When orthorhombic K2AuBr2Cl2 in Cmmm, #65 is calculated with PBEsol, the mean atomic volume is 31 A^3/atom.

When tetragonal LaIr2B2N in I4/mmm, #139 (uniaxial strain ∥ [001]: +1.6%) is calculated with HSE06, the mean atomic volume is 13 A^3/atom.

When trigonal CsGeSb in P3m1, #156 is calculated with vdW-DF3-opt2, the mean atomic volume is 35 A^3/atom.

When tetragonal ordered ZnSn0.5Si0.5P2 in I-4, #82 is calculated with r2SCAN+D3(BJ)-ATM, the mean atomic volume is 20 A^3/atom.

When NbFe2Ni in P4/mmm (at 2.5 GPa) is calculated with r²SCAN, the mean atomic volume is 12 A^3/atom.

We ran r²SCAN on HfSi2C3 in Pmm2 and found that its mean atomic volume is 12 A^3/atom.

When Te in C2 is calculated with LDA, the mean atomic volume is 31 A^3/atom. When Te (P3121) is measured, the volume is 33.94 Å³/atom (diffraction).

When tetragonal ordered Zr4Hf0.5Ti0.5Ga in I4/mmm, #139 is calculated with PET-OMAD-S (machine-learned potential), the mean atomic volume is 20 A^3/atom.

When Y2AlN3 in Immm is calculated with PBEsol, the mean atomic volume is 13 A^3/atom.

We ran LDA on monoclinic ZrMoS4 (zirconium molybdenum sulfide) in Pm, #6 ((001)-plane biaxial strain: +1.5%) and found that its mean atomic volume is 19 A^3/atom.

When 9R-barium metasilicate ((11-20)-plane biaxial strain: +2.4%) is calculated with rigid-ion Morse (force field), the mean atomic volume is 13 A^3/atom.

When monoclinic ZnSn2C3N6 in C2/m, #12 (at 16 GPa) is calculated with HSE06, the mean atomic volume is 12 A^3/atom.

We ran r²SCAN on rhombohedral CdBe2Zn2Se5 (cadmium beryllium zinc selenide) in R3m, #160 and found that its mean atomic volume is 22 A^3/atom.

When tetragonal Au2ZnSiTe4 in I-42m, #121 is calculated with PBE0, the mean atomic volume is 29 A^3/atom.

We ran r²SCAN on CdHgZn3S5 in Imm2 and found that its mean atomic volume is 22 A^3/atom.

We ran vdW-DF3-opt1 on hexagonal niobium disulfide in P6_3/mmc, #194 and found that its mean atomic volume is 19 A^3/atom.

We ran LDA on tetragonal RbMgSb (rubidium magnesium antimonide) in P4/nmm, #129 and found that its mean atomic volume is 31 A^3/atom.

We ran mBEEF on orthorhombic ordered KCaI0.5Br2.5 in Amm2, #38 and found that its mean atomic volume is 35 A^3/atom.

When zincblende beryllium sulfide in F-43m, #216 ((110)-plane biaxial strain: -0.75%) is calculated with r²SCAN, the mean atomic volume is 14 A^3/atom.

When triclinic ordered AgCd0.5Zn1.5Al0.5Ga0.5S4 in P1, #1 is calculated with PBEsol, the mean atomic volume is 21 A^3/atom.

When tetragonal Pd2Ge (palladium germanide) in P4/nmm, #129 is calculated with PET-OMat-S (machine-learned potential), the mean atomic volume is 16 A^3/atom.

We ran PBEsol on Pt3PdSi2 in C222 and found that its mean atomic volume is 15 A^3/atom.

We ran PBEsol on GdTeF in P4/nmm and found that its mean atomic volume is 20 A^3/atom.

When rhombohedral Ag7TaO6 (silver tantalum oxide) in R3, #146 is calculated with PBEsol, the mean atomic volume is 15 A^3/atom.

We ran PBEsol on tetragonal intermetallic MnNi4 in I4/m, #87 and found that its mean atomic volume is 11 A^3/atom.

We ran LDA on TaIrSi in F-43m and found that its mean atomic volume is 17 A^3/atom. As measured, TaIrSi (Pnma) has a volume of 14.64 Å³/atom (diffraction).

We ran HSE06 on CoAlGe in P4/nmm (+1% biaxial strain in the (110) plane) and found that its mean atomic volume is 14 A^3/atom.

We ran PBEsol on Hf3TiPd2 in P4mm (-2.4% biaxial strain in the (001) plane) and found that its mean atomic volume is 18 A^3/atom.

When orthorhombic In2GaBAs4 in Pmm2, #25 is calculated with PBEsol+D4, the mean atomic volume is 22 A^3/atom.

When tetragonal intermetallic Ag2Pd3Zn in P4/mmm, #123 is calculated with HISS+SOC, the mean atomic volume is 16 A^3/atom.

When monoclinic Rb3Ag2AuCl6 (rubidium silver gold chloride) in C2/m, #12 is calculated with r²SCAN, the mean atomic volume is 42 A^3/atom.

When monoclinic ordered Mg0.5Cd0.5Se in Cm, #8 is calculated with WC, the mean atomic volume is 28 A^3/atom.